Simulation summary

optB86b-vdW predicts that In2SnBi2 (C2/m) (-0.5% biaxial strain in the (100) plane) (remark: doubtful) has a density of states within about 0.2 eV of the Fermi level of 0.457 states/eV per atom.
r2SCAN+rVV10 predicts that TePI (#156) has a hole mass (harmonic mean over directions) of 0.424 m_e.
DFT-r2SCAN gives InGa₂ (#227) a formation energy of 0.1 eV per atom.
N12 predicts that Cs4OCl2 (I4/mmm) has a volume of 41 Å³ per atom.
DFT-r2SCAN predicts that Zr₂NTe (#194) has a density of states within about 0.2 eV of the Fermi level of 0.369 states/eV per atom.
DFT-PBEsol predicts that ordered CdBeS₁.₅Se₀.₅ (#38) has a volume of 20 Å³ per atom.
PET-OMat-S (machine-learned potential) gives LaCoC₂ (#38) a formation energy of -0.3 eV per atom.
DFT-r2SCAN predicts that MgTiPtZn (#216) has a formation energy of -0.6 eV per atom.
PET-OMat-S (machine-learned potential) gives TaNbMoRh (#99) a bulk modulus of 214 GPa.
LAK predicts that FeCo₄Pd (#156) has a density of states within about 0.2 eV of the Fermi level of 0.481 states/eV per atom, a spin polarisation near the Fermi level of -53.21 % and a largest spin moment on one atom of 2.971 μB.
r2SCAN+SOC predicts that V₂GaC MAX phase ((0001) plane strained biaxially by +3%, remaining dimensions unchanged) has a density of states within about 0.2 eV of the Fermi level of 0.589 states/eV per atom, an energy relative to the unstrained cell of 26.44 meV/atom and a mean in-plane stress, positive in tension of 11.31 GPa.
DFT-HSE06 predicts that In2AsN (P4/mmm) has a density of states within about 0.4 eV of the Fermi level of 0.332 states/eV per atom and a highest zone-centre vibration of the computed cell of 263.2 cm⁻¹.
DFT-HSE06 predicts that MgCd₂ZnSO₃ (#6) (+0.8% strain applied along the [010] axis) has a lattice constant a of 5.631 Å, a lattice constant b of 3.621 Å, a lattice constant c of 6.222 Å, a density of 5.165 g/cm³, a mean distance to the nearest neighbour of 2.079 Å and a shortest distance from Mg to its first shell of neighbours of 1.989 Å.
DFT-HSE06 predicts that A15 V3Pt (Pm-3n) (-0.75% uniaxial strain along [110]) (remark: without LO-TO splitting) has a highest zone-center phonon of 282 cm⁻¹.
DFT-HSE06 gives BeCuAlSe3 (Cm) a calculated smallest direct gap of 2.438 eV.
GFN1-xTB (tight binding) predicts that rock-salt InN (Fm-3m) (-0.5% uniaxial strain along [111]) has a volume of 14 Å³ per atom. When unstrained InN (P63mc) is measured, the volume is 15.39 Å³/atom (diffraction).